DFT results

ordered MgS0.2Se0.8 [Immm] | DFT-r2SCAN | static dielectric constant κ 17.4
Cl6 Rb2 S1 [Fm-3m], +0.5% uniaxial strain parallel to [111] | DFT-PBEsol | static dielectric constant κ 8.4
ordered Ge0.125Si0.875C [P-4m2] | DFT-PBEsol (remark: doubtful) | static dielectric constant κ 10.5
ordered Mg0.25Hg0.25Zn0.5Te0.25Se0.75 [Cm] | DFT-r2SCAN (remark: doubtful) | static dielectric constant κ 11.4
silver aluminum selenide (AgAlSe2) [P3m1] | r2SCAN+D3(BJ) | static dielectric constant κ 19.0
O3 Sr1 [Aea2], +3% shear, axes [100] and [010] | r2SCAN+D4 | static dielectric constant κ 8.9
Cd6ZrO8 [Fm-3m] | DFT-r2SCAN (remark: doubtful) | static dielectric constant κ 16.2
Al1 Ga1 Sr1 Te4 [P4/nbm], at the lattice parameters of BaGaAlTe4 | DFT-PBEsol (remark: doubtful) | static dielectric constant κ 13.3
Bi1 F1 O2 Pb1 [P2_1/m], -1.5% uniaxial strain parallel to [001] | DFT-PBEsol | static dielectric constant κ 24.6
Ga6 In1 P7 [R3m], under an applied pressure of 6 GPa | DFT-r2SCAN | static dielectric constant κ 11.0
La1 Nb1 Se4 [P2/c] | DFT-PBEsol (remark: doubtful) | static dielectric constant κ 30.0
Br2 I4 In1 Rb2 Sc1 [P-1] | DFT-r2SCAN | static dielectric constant κ 13.3
SrMg2TeO6 [R-3], at 10 GPa | r2SCAN+D4 | static dielectric constant κ 10.4
delafossite AgAlO2 [R-3m], +2.4% biaxial strain in the (10-10) plane, other dimensions held | DFT-PBEsol | static dielectric constant κ 11.1
gallium monoxide (GaO) [Immm] | DFT-r2SCAN | static dielectric constant κ 15.1
Sc4N2O3 [C2/m] | DFT-r2SCAN | static dielectric constant κ 20.9
O4 Pd1 Te1 [C2/c] | DFT-PBEsol (remark: doubtful) | static dielectric constant κ 11.8
CaIrO3-type magnesium metagermanate, under biaxial strain of -1% in the (100) plane | DFT-r2SCAN | static dielectric constant κ 17.4; vs experiment: unstrained MgGeO3 (Pbca): static permittivity = 6.8 (polycrystal, microwave dielectric measurement)
ordered CaTe0.25Se0.75 [R-3m], at the lattice parameters of Sr4TeSe3 | DFT-PBEsol | static dielectric constant κ 19.0
Na6 O1 S2 [P-3m1] | DFT-PBEsol | static dielectric constant κ 20.0
zinc diphosphide (ZnP2) [Pna2_1] | DFT-PBEsol | static dielectric constant κ 11.0; vs experiment: ZnP2 (P21/c): static permittivity = 9.3 (along c)
ordered BaTe0.25Se0.75 [R-3m] | DFT-PBEsol | static dielectric constant κ 13.7
Br5 Cl1 Cs1 Li1 Sn1 [P1] | DFT-PBEsol | static dielectric constant κ 6.7
Ca1 I1 O6 Rh1 [P312] | DFT-PBEsol | static dielectric constant κ 11.0
YSbO3 [R3m] | DFT-PBEsol | static dielectric constant κ 8.8
AuGaSe2 [I-42m] | DFT-r2SCAN | static dielectric constant κ 9.6
Cs1 P1 S1 Se2 [Immm] | DFT-PBEsol (remark: doubtful) | static dielectric constant κ 6.8
ordered BeZnSe0.5S1.5 [Cm] | DFT-PBEsol | static dielectric constant κ 8.5
Bi4 O7 [P-1], ε_biax = +2% in the (001) plane, all other strains zero | DFT-r2SCAN | static dielectric constant κ 40.6
ordered RbMgAs0.5Sb0.5 [P4mm] | DFT-PBEsol (remark: doubtful) | static dielectric constant κ 12.5
Ti4Pt4Sn3Si [P-43m] | DFT-PBEsol (remark: doubtful) | static dielectric constant κ 25.3
wurtzite GaP [P63mc] | DFT-PBEsol (remark: doubtful) | static dielectric constant κ 12.3; vs experiment: GaP (zincblende, F-43m): static permittivity = 11.1 (298 K)